As3GaIn3Sb in Amm2, +3.6% equibiaxial strain in (100); PBEsol; V/N: 29.7 A^3/atom
Ba2FHI2 in P-4m2, +0.8% strain applied along the [110] axis; r2SCAN; εs: 9.4
MgCdZn4Se2Te4 in C222, +3.6% shear strain between [100] and [010]; PBEsol; computed lowest direct band-gap energy E_dir: 1.020 eV
Ba2GeSe4 in Ama2, -0.8% biaxial strain in the (001) plane; PBEsol; computed lowest direct band-gap energy E_dir: 1.814 eV
Li3Ga in Fm-3m, -1.2% biaxial strain in the (110) plane; PET-OMat-S (machine-learned potential) (remark: without LO-TO splitting); highest Γ-point phonon frequency: 393 cm⁻¹
Ba2MoO8W in I-4; mBJ (remark: doubtful); direction-averaged hole mass mh (harmonic mean): 4.073 m0
Ba4ISbTe2 in I4/mmm; r²SCAN+D3(BJ); lowest ω_opt(Γ) (< 0 if imaginary): 39.99 cm⁻¹
C4Ti3Zr in Pmmm; PBEsol; room-temperature resistivity: 17.1 micro-ohm cm
Br2LiRb in Immm, P = 6 GPa; r2SCAN; d_max from Br to its first coordination shell: 2.405 angstrom; relative volume variation: -19.28 %
Al2Se5 in C2/m, -3% uniaxial strain along [010], other dimensions held; SevenNet-0+D3(BJ) (machine-learned potential); E_strain: 5.877 meV atom⁻¹; axial stress under uniaxial loading (tensile positive): -2.587 GPa
Na2ZnPbSeS3 in Cm; r2SCAN; ⟨dNN⟩ (Pb site, 4-fold coordination): 2.555 angstrom
SeTaTe3Zr in P3m1, +0.5% equibiaxial strain in (0001); rVV10; electronic density of states near the Fermi level (within about 0.2 eV): 0.545 states/eV per atom; E_strain: 0.433 meV atom⁻¹; average in-plane normal stress (+ tensile, − compressive): 0.492 GPa
Ti2Pt2Pd2InAl in P-4m2; r2SCAN; electronic density of states near the Fermi level (within about 0.2 eV): 0.717 states/eV per atom
NaO4Se in P-1; MACE-MPA-0 (machine-learned potential); ΔHf: -1.07 eV/atom
A15 Fe; MACE-MPA-0 (machine-learned potential); V/N: 11.6 A^3/atom [experiment: Fe (Im-3m): volume 11.78 Å³/atom (diffraction)]
rock-salt BaO in Fm-3m; TASK; computed bandgap energy: 3.31 eV [experiment: band gap 4.2 eV (single crystal)]